MnNbBaAs₂(100) surface (I4̄m2, No. 119), 6.0 Å film by DFT (PBEsol) (remark: doubtful) => DOS spin polarization near EF -32.26 %
beta-Si₃N₄(0001) surface (P6₃/m, No. 176), 4.4 Å film by DFT (PBE) => electron affinity (EA) 4.61 eV; vs experiment: Si3N4 (amorphous): electron affinity 2 eV
NiPdCoFe₃ (Amm2, No. 38), substitutional Pt impurity at the Pd site (PtPd), 25% Pt by DFT (PBE) => cell parameter a 3.608 Å, b-axis length 3.718 Å, lattice parameter c 10.93 Å, average distance from the dopant site to its 12 nearest neighbors 2.611 Å, volume change per atom 0.093 %
InNaO₂ (R3̄m, No. 166) by DFT (PBEsol) => cell parameter a 3.245 Å, lattice parameter c 16.39 Å, density ρ 5.659 g/cm³, average nearest-neighbor distance 2.267 Å, average bond length from In to its 6 closest atoms 2.210 Å; vs experiment: a = 3.235 Å (rhombohedral delafossite, hexagonal setting)
ZrTiSi2 (P21/m) by BLYP => DOS within ~0.2 eV of EF 0.296 states/eV per atom
IrTiSi₂(010) surface (P2₁/m, No. 11), 8.0 Å film by DFT (PBE) => work function Φ 4.77 eV
NaBiS2 (R-3m), (11-20) surface, 4.1 Å film by DFT (r2SCAN) => calculated Eg 2.65 eV; vs experiment: NaBiS2 (alloy, Fm-3m): band gap 1.4 eV (nanostructure, optical absorption)
zinc-blende InSb(110) surface, 4.7 Å film by DFT (PBE) => electron affinity (EA) 3.78 eV; vs experiment: electron affinity 4.59 eV (single crystal, (110) face, photoelectric threshold minus gap)
SiO₂(010) surface (Pna2₁, No. 33), 14.1 Å film by HSE06@PBE => calculated smallest valence-to-conduction band gap at the same k-point 5.742 eV; vs experiment: bulk SiO2 (P42/mnm): optical gap 8.75 eV (single crystal, 290 K, optical absorption threshold)
AgZrGe(001) surface (I4/mmm, No. 139), 21.5 Å film by DFT (PBE) => DOS within ~0.2 eV of EF 0.414 states/eV per atom
shcherbinaite (V₂O₅), (010) surface, 17.5 Å film by SevenNet-0+D3(BJ) (machine-learned potential) => surface energy 0.74 J m-2
B2PN, sheet by hybrid DFT (HSE06) => VBM depth below vacuum 5.57 eV
epsilon-In₂S₃ by r2SCAN+rVV10 => elastic stiffness constant C44 23.22 GPa, VRH Poisson's ratio 0.353, polycrystalline longitudinal sound velocity 5.020 km/s, transverse acoustic velocity vT in polycrystalline form 2.393 km/s, Debye temperature derived from elastic moduli 285.7 K
WSeTe (P6₃mc, No. 186), two-dimensional crystal, 2 layers by HSE03 (remark: doubtful: the step to a band edge, which was taken from another method's bands, may not hold here) => calculated Eg 0.99 eV
SnTaSe₄ (P2/m, No. 10), two-dimensional crystal, 3 layers by PBE+D3(BJ) => energy of cleavage 0.47 J m-2
HfZrAu4 (C2/m) by PET-OMAD-S (machine-learned potential) => volume 18.1 A^3/atom
WNbTe₄ (Pmn2₁, No. 31), two-dimensional crystal, 1 layer by DFT (LDA) => energy of cleavage 0.41 J m-2
Ga₃Al₅B₂As₁₀ (R3m, No. 160) by GFN1-xTB (tight binding) => volume 21.0 A^3/atom
GaAl₃Li₄O₈ (C2, No. 5) by DFT (PBE) => average bond length from Al to its 4 closest atoms 1.780 Å, average bond length from Ga to its 4 closest atoms 1.866 Å
BiSb₃Te₆ (Cm, No. 8), neutral vacant Sb site (VSb) (site 3 of 3), 30-atom cell by r2SCAN+D3(BJ) => DOS within ~0.4 eV of EF 0.201 states/eV per atom
CdZnSe2 (R3m), (11-20) surface, 4.2 Å film by rSCAN (remark: doubtful: it includes the strain energy of another functional's geometry) => surface energy 0.28 J m-2
YbBiSb (Amm2), (010) surface, 9.1 Å film by DFT (PBE) (remark: doubtful) => DOS within ~0.2 eV of EF 1.027 states/eV per atom
zeta-Nb₂O₅ by DFT (PBEsol) => volume 12.0 A^3/atom; vs experiment: volume 11.91 Å³/atom (diffraction)
Si₅Ge₃ (P4̄3m, No. 215) by Tersoff (force field) => transverse acoustic velocity vT in polycrystalline form 3.955 km/s, Debye temperature derived from elastic moduli 473.7 K